First-principles data

* trigonal AuNiPdSn [P3m1, trigonal]: DFT (PBEsol) calculated density 11.29 g/cm³, mean nearest-neighbour (NN) spacing 2.507 Å, length of lattice vector a 3.989 Å, lattice constant c 5.133 Å, mean bond length between the Ni site and its 8 nearest neighbours 2.519 Å
* monoclinic CoCu [C2/m, monoclinic], C2/m site ordering: DFT (PBE) calculated density 8.900 g/cm³, mean nearest-neighbour (NN) spacing 2.469 Å, length of lattice vector a 10.94 Å, b-axis length 2.514 Å, lattice constant c 5.112 Å, β (conventional cell) 102.9 deg
* monoclinic SnSi$_{3}$Ge$_{4}$ [Cm, monoclinic], Cm atomic arrangement with 46% mixed pairs: r2SCAN meta-GGA calculated density 4.463 g/cm³, mean nearest-neighbour (NN) spacing 2.426 Å, length of lattice vector a 13.23 Å, b-axis length 8.001 Å, lattice constant c 9.577 Å, β (conventional cell) 133.6 deg
* Ta2MoSi6 [C222]: DFT (PBEsol) calculated density 8.268 g/cm³, mean nearest-neighbour (NN) spacing 2.547 Å, length of lattice vector a 4.693 Å, b-axis length 8.215 Å, lattice constant c 6.526 Å, mean bond length between the Mo site and its 10 nearest neighbours 2.657 Å
* monoclinic CoCu$_{2}$Pd$_{3}$In$_{6}$ [P2/m, monoclinic]: DFT (PBE) calculated density 8.346 g/cm³, mean nearest-neighbour (NN) spacing 2.701 Å, length of lattice vector a 5.402 Å, b-axis length 9.065 Å, lattice constant c 5.541 Å, β (conventional cell) 118.9 deg
* orthorhombic RuRh [Cmmm, orthorhombic]: DFT (PBEsol) calculated density 12.25 g/cm³, mean nearest-neighbour (NN) spacing 2.627 Å, length of lattice vector a 2.656 Å, b-axis length 4.534 Å, lattice constant c 4.592 Å, mean bond length between the Rh site and its 10 nearest neighbours 2.643 Å
* 4H-GeC, initial space group P63mc: r2SCAN meta-GGA calculated density 5.892 g/cm³, mean nearest-neighbour (NN) spacing 1.977 Å, length of lattice vector a 3.227 Å, lattice constant c 10.58 Å, closest interatomic contact involving germanium 1.976 Å
* antifluorite Li2Se [Fm-3m]: DFT (PBEsol) calculated density 2.933 g/cm³, mean nearest-neighbour (NN) spacing 2.575 Å, length of lattice vector a 5.946 Å, mean bond length between the Se site and its 8 nearest neighbours 2.575 Å [measured: density = 2.91 g/cm³, a = 6.017 Å (295 K)]
* orthorhombic Zr$_{3}$NbO$_{8}$ [Pmm2, orthorhombic]: DFT-LDA calculated density 6.442 g/cm³, mean nearest-neighbour (NN) spacing 2.060 Å, length of lattice vector a 3.552 Å, b-axis length 7.095 Å, lattice constant c 5.058 Å, mean bond length between the Nb site and its 4 nearest neighbours 2.034 Å
* tetragonal SnMgO$_{2}$ [P4mm, tetragonal]: rVV10 calculated density 4.010 g/cm³, mean nearest-neighbour (NN) spacing 2.071 Å, length of lattice vector a 3.900 Å, lattice constant c 4.765 Å, mean bond length between the Mg site and its 4 nearest neighbours 2.013 Å
* pyrochlore Y$_{2}$Hf$_{2}$O$_{7}$, -1% equibiaxial strain in (001): DFT (PBEsol) calculated density 7.771 g/cm³, mean nearest-neighbour (NN) spacing 2.100 Å, shortest Y–neighbor distance in the first coordination shell 2.239 Å, longest Y bond length in the first coordination shell 2.470 Å, out-of-plane strain normal to (001) 0.682 %
* cubic spinel Mn$_{3}$O$_{4}$ [Fd$\bar{3}$m, cubic]: DFT (PBEsol) calculated density 5.180 g/cm³, mean nearest-neighbour (NN) spacing 1.987 Å, length of lattice vector a 8.372 Å, mean radius of the first coordination shell around the manganese site 1.995 Å [measured: a = 8.7 Å (γ, cubic); Mn3O4 (hausmannite, I41/amd): density = 4.856 g/cm³]
* MgTiO3 [Pm-3m]: DFT (PBEsol) calculated density 3.631 g/cm³, mean nearest-neighbour (NN) spacing 2.058 Å, length of lattice vector a 3.802 Å, mean bond length between the Mg site and its 12 nearest neighbours 2.688 Å [measured: MgTiO3 (geikielite, R-3): density = 3.895 g/cm³]
* filled skutterudite LaFe$_{4}$As$_{12}$ [Im$\bar{3}$, cubic]: DFT (PBE) calculated density 7.136 g/cm³, mean nearest-neighbour (NN) spacing 2.415 Å, length of lattice vector a 8.373 Å, mean bond length between the As site and its 4 nearest neighbours 2.494 Å [measured: a = 8.325 Å]
* orthorhombic CoAgSn$_{2}$ [Pmn2$_{1}$, orthorhombic]: DFT (PBE) calculated density 8.389 g/cm³, mean nearest-neighbour (NN) spacing 2.648 Å, length of lattice vector a 3.330 Å, b-axis length 6.872 Å, lattice constant c 6.994 Å, mean radius of the first coordination shell around the tin site 2.584 Å
* Bi3Te2O [P-3m1]: PBE+D3(BJ) calculated density 8.984 g/cm³, mean nearest-neighbour (NN) spacing 2.855 Å, length of lattice vector a 4.082 Å, lattice constant c 23.01 Å, mean bond length between the O site and its 3 nearest neighbours 2.373 Å
* Sn3Pb3Si2 [P3m1]: DFT (PBE) calculated density 6.199 g/cm³, mean nearest-neighbour (NN) spacing 2.795 Å, length of lattice vector a 4.577 Å, lattice constant c 15.27 Å, mean bond length between the Pb site and its 4 nearest neighbours 2.840 Å
* B2 TiZn [Pm$\bar{3}$m, cubic], +0.8% equibiaxial strain in (001): DFT (PBEsol) calculated density 6.282 g/cm³, mean nearest-neighbour (NN) spacing 2.689 Å, shortest Zn–neighbor distance in the first coordination shell 2.689 Å, longest Zn bond length in the first coordination shell 2.689 Å
* trigonal PbMgS$_{2}$ [P3m1, trigonal]: DFT (PBE) calculated density 4.247 g/cm³, mean nearest-neighbour (NN) spacing 2.569 Å, length of lattice vector a 4.140 Å, lattice constant c 7.789 Å, mean bond length between the Mg site and its 4 nearest neighbours 2.498 Å
* L12 PdPt$_{3}$: DFT (PBEsol) calculated density 19.30 g/cm³, mean nearest-neighbour (NN) spacing 2.760 Å, length of lattice vector a 3.904 Å, mean bond length between the Pt site and its 12 nearest neighbours 2.760 Å
* tetragonal NaLiGa$_{2}$Te$_{4}$ [P$\bar{4}$2c, tetragonal]: DFT (PBEsol) calculated density 4.506 g/cm³, mean nearest-neighbour (NN) spacing 2.688 Å, length of lattice vector a 6.676 Å, lattice constant c 11.24 Å
* β-SrBr2 [Fm-3m]: DFT (PBE) calculated density 3.975 g/cm³, mean nearest-neighbour (NN) spacing 3.226 Å, length of lattice vector a 7.450 Å, mean bond length between the Br site and its 4 nearest neighbours 3.226 Å [measured: SrBr2 (tetragonal, P4/n): density = 4.216 g/cm³ (298 K)]
* rock-salt PbSe [Fm-3m]: DFT (PBEsol) calculated density 8.364 g/cm³, mean nearest-neighbour (NN) spacing 3.051 Å, length of lattice vector a 6.102 Å, mean bond length between the Se site and its 6 nearest neighbours 3.051 Å [measured: density = 8.1 g/cm³ (300 K), a = 6.12 Å (cF8)]
* tetragonal InSrN [P4$_{2}$/mmc, tetragonal]: DFT (PBE) calculated density 5.275 g/cm³, mean nearest-neighbour (NN) spacing 2.390 Å, length of lattice vector a 4.346 Å, lattice constant c 7.217 Å, mean bond length between the In site and its 2 nearest neighbours 2.173 Å
* cubic BaFeO$_{3}$, -0.5% equibiaxial strain in (001): DFT (PBEsol) calculated density 6.840 g/cm³, mean nearest-neighbour (NN) spacing 2.099 Å, shortest Fe–neighbor distance in the first coordination shell 1.936 Å, longest Fe bond length in the first coordination shell 1.953 Å, out-of-plane strain normal to (001) 0.421 % [measured: unstrained BaFeO3 (perovskite type): density = 6.303 g/cm³ (X-ray cell volume)]
* rhombohedral In$_{3}$Al$_{2}$P$_{2}$As$_{3}$ [R3m, rhombohedral]: r2SCAN meta-GGA calculated density 4.538 g/cm³, mean nearest-neighbour (NN) spacing 2.491 Å, length of lattice vector a 4.138 Å, lattice constant c 50.73 Å, mean bond length between the Al site and its 4 nearest neighbours 2.483 Å
* hexagonal WSn$_{2}$ [P6$_{2}$22, hexagonal]: DFT (PBEsol) calculated density 12.15 g/cm³, mean nearest-neighbour (NN) spacing 2.891 Å, length of lattice vector a 5.176 Å, lattice constant c 7.443 Å, mean bond length between the Sn site and its 10 nearest neighbours 2.952 Å
* cubic Ti$_{3}$Cu [Pm$\bar{3}$n, cubic]: r2SCAN meta-GGA calculated density 5.575 g/cm³, mean nearest-neighbour (NN) spacing 2.563 Å, length of lattice vector a 4.979 Å, mean bond length between the Cu site and its 12 nearest neighbours 2.783 Å
* Lu2CoZrO6 [Fm-3m]: DFT (PBE) calculated density 8.250 g/cm³
* Cs2SnI6 [Fm-3m], -1% biaxial strain in the (110) plane: DFT (PBE) calculated density 4.413 g/cm³, mean nearest-neighbour (NN) spacing 3.199 Å, shortest I–neighbor distance in the first coordination shell 2.906 Å, longest I bond length in the first coordination shell 2.910 Å, out-of-plane strain normal to (110) 0.764 %
* Al2LaNaAs2 [No. 6]: DFT (PBE) calculated density 4.087 g/cm³, mean nearest-neighbour (NN) spacing 2.707 Å, length of lattice vector a 5.795 Å, b-axis length 4.173 Å, lattice constant c 6.193 Å, β (conventional cell) 97.16 deg
* hcp Al [P63/mmc]: DFT (PBEsol) calculated density 2.748 g/cm³, mean nearest-neighbour (NN) spacing 2.839 Å, length of lattice vector a 2.839 Å, lattice constant c 4.672 Å, mean bond length between the Al site and its 12 nearest neighbours 2.846 Å [measured: Al (phase not stated): density = 2.7 g/cm³ (4.2 K, 99.7% purity)]